DFT results

With DFT-PBE, we obtain for ordered Sn₀.₅Si₀.₅O₂ [No. 65] (with the lattice vectors of SnGeO₄) a polycrystalline shear modulus in the Voigt-Reuss-Hill approximation of 90.25 GPa, a Young's modulus E in the Hill approximation of 223.0 GPa, a Voigt-Reuss-Hill Poisson ratio ν_VRH of 0.236, a longitudinal wave velocity of the polycrystalline aggregate of 7.064 km/s and an aggregate shear-wave velocity V_S of 4.154 km/s. With DFT (LDA), we obtain for ordered Ga₀.₅Al₀.₅N [No. 31] a calculated electronic band gap of 3.2 eV. With DFT-PBEsol, we obtain for a freestanding sheet of SbPbPCl (remark: doubtful) an electronic DOS in a window of about ±0.2 eV centered on the Fermi energy of 0.312 states/eV per atom. Calculations on niobium(IV) oxide [No. 12] with AM05 yield an electronic DOS in a window of about ±0.4 eV centered on the Fermi energy of 0.295 states/eV per atom. With DFT-PBEsol, we obtain for rock-salt niobium(IV) carbide [No. 225] an electronic DOS in a window of about ±0.2 eV centered on the Fermi energy of 0.357 states/eV per atom and a ⟨v_F⟩ of 8.253 10⁵ m/s. Calculations on barium calcium zirconium oxide (BaCaZr₂O₆) [No. 123] (with the lattice vectors of BaSrZr₂O₆) with HSE06@PBE yield a calculated smallest valence-to-conduction band gap at the same k-point of 5.470 eV. With DFT-PBE, we obtain for SrAl2ZrO6 [P4/mmm] (at 6 GPa) an average volume per atom of 10 Å3/atom. Calculations on magnesium cadmium mercury telluride (MgCd₂HgTe₄) [No. 38] with DFT-PBE yield a ΔE_f of -0.5 eV per atom. With r²SCAN+D4, we obtain for ordered AlSe₀.₅S₀.₅ [No. 187] (+4.5% (0001) biaxial strain) a hole eff. mass (directional harmonic avg.) of 0.509 m0. With LAK, we obtain for WSiC2 [P-4m2] (remark: doubtful: it includes the strain energy of another functional's geometry) a ΔE_f of 0.5 eV per atom. Calculations on CuLiAsCl [No. 59] (with the lattice vectors of LiAgAsCl) with r²SCAN+SOC yield an electronic DOS in a window of about ±0.2 eV centered on the Fermi energy of 0.249 states/eV per atom. With PW91+SOC, we obtain for a freestanding sheet of YLaGeI₂ (remark: doubtful: the gap is so narrow that the bands may be inverted) a hole eff. mass (directional harmonic avg.) of 0.435 m0. With DFT-PBE, we obtain for lithium copper sulfide (LiCuS₂) [No. 58] a calculated electronic band gap of 0.4 eV. Calculations on RuCo2Si3 [P4/mmm] with DFT-PBEsol yield an electronic DOS in a window of about ±0.2 eV centered on the Fermi energy of 0.524 states/eV per atom, a polarization-averaged intraband plasma energy of 4.696 eV, a free-carrier plasma energy in the ab plane of 5.380 eV, an intraband plasma energy for polarisation parallel to the c axis of 2.878 eV, a direction-averaged ρλ of 10.70 10⁻¹⁶ Ω m² and a resistivity–mean free path product in the basal plane of 7.894 10⁻¹⁶ Ω m². With PBE+D3(BJ), we obtain for Ga₂B₂N₃P [No. 156] (with the lattice vectors of Al₂B₂N₃P) a ⟨d_NN⟩ of 1.891 Å and a d_avg (Ga site to first-shell neighbours) of 2.519 Å. With AM05, we obtain for B20 ruthenium monosilicide a bulk elastic modulus of 238 GPa. With vdW-DF-C09, we obtain for FeB4 [Pnnm] (+3% biaxial strain in the (010) plane, other dimensions held) an electronic DOS in a window of about ±0.2 eV centered on the Fermi energy of 0.327 states/eV per atom. With GW (G0W0@PBE), we obtain for ordered Zr₀.₅Ti₀.₅O₂ [No. 119] (-1% (001) biaxial strain) a calculated electronic band gap of 3.9 eV. As measured, unstrained Zr0.5Ti0.5O2 (alloy, Pbcn) has a band gap of 3.65 eV (diffuse reflectance at room temperature). With DFT-PBE, we obtain for ordered Ge₀.₃Si₀.₇ [No. 44] (+1.5% (001) biaxial strain) an effective mass of electrons of 0.27 m0. With DFT-PBE, we obtain for nickel a Debye temperature Θ_D from the average sound velocity of 485.8 K. Experimentally, Ni (Fm-3m) has a Debye temperature of 450 K (fcc). Calculations on tantalum molybdenum nitride (TaMoN₂) [No. 164] with PET-OMAD-S (machine-learned potential) (remark: without LO-TO splitting) yield a highest-frequency Γ mode without LO–TO splitting of 554 cm⁻¹. With DFT-PBEsol, we obtain for a freestanding sheet of Sn₂Ti₂S₇Se (+3.2% uniaxial strain along the shortest lattice vector) an in-plane strain perpendicular to the loading direction of -1.068 %. With DFT-PBE, we obtain for Ni₇PdGe₇Si [No. 6] (-0.8% (001) biaxial strain) an average volume per atom of 14 Å3/atom. With DFT-PBEsol, we obtain for lead scandium tantalum oxide [No. 38] a hole eff. mass (directional harmonic avg.) of 0.556 m0, a polycrystalline shear modulus in the Voigt-Reuss-Hill approximation of 52.89 GPa, a Young's modulus E in the Hill approximation of 138.3 GPa, a Voigt-Reuss-Hill Poisson ratio ν_VRH of 0.307 and a longitudinal wave velocity of the polycrystalline aggregate of 4.599 km/s. With DFT-PBE, we obtain for rock-salt silver monochloride [No. 225] (uniaxially strained by +0.8% along [001]) a softest optical mode frequency at q = 0 (negative if unstable) of 82.34 cm⁻¹, a mean clamped-ion dielectric constant of 4.941, a long-wavelength index of refraction (isotropic average) of 2.223 and a n_e − n_o of -0.018. Measurements on unstrained AgCl (Fm-3m) find an electronic permittivity of 4. Measurements on unstrained AgCl (chlorargyrite, Fm-3m) find a refractive index of 2.07 (at 589 nm, cubic). Calculations on a freestanding sheet of ordered Sn₀.₇₅Ge₀.₂₅Te with HSE06@PBE (remark: doubtful) yield a conduction band minimum below the vacuum level of 3.6 eV. With RPBE, we obtain for MoAg [Cmmm] (+2% biaxial strain in the (100) plane) an electronic DOS in a window of about ±0.2 eV centered on the Fermi energy of 0.715 states/eV per atom and a ⟨v_F⟩ of 5.508 10⁵ m/s. With revPBE, we obtain for lithium indium antimonide (Li₂InSb) [No. 123] an electronic DOS in a window of about ±0.2 eV centered on the Fermi energy of 0.284 states/eV per atom and a ⟨v_F⟩ of 10.34 10⁵ m/s. Calculations on beryllium calcium oxide (Be₃CaO₄) [No. 121] with DFT-PBE yield an effective mass of electrons of 0.48 m0. With DFT-PBEsol, we obtain for alpha-elemental tin (remark: without LO-TO splitting) a highest-frequency Γ mode without LO–TO splitting of 183 cm⁻¹. Experimentally, Sn (alpha-Sn, diamond structure, Fd-3m) has a highest zone-centre phonon of 197 cm⁻¹ (film, Raman spectroscopy). Calculations on iridium platinum nickel silicide (IrPt₂NiSi₄) [No. 6] (+3% (100) biaxial strain) with DFT-PBE yield an electronic DOS in a window of about ±0.2 eV centered on the Fermi energy of 0.285 states/eV per atom. With DFT-HSE06, we obtain for o-hafnium dioxide [No. 29] (-1.5% (001) biaxial strain) a calculated smallest valence-to-conduction band gap at the same k-point of 6.177 eV. When unstrained HfO2 (phase not stated) is measured, the smallest direct gap is 5.9 eV.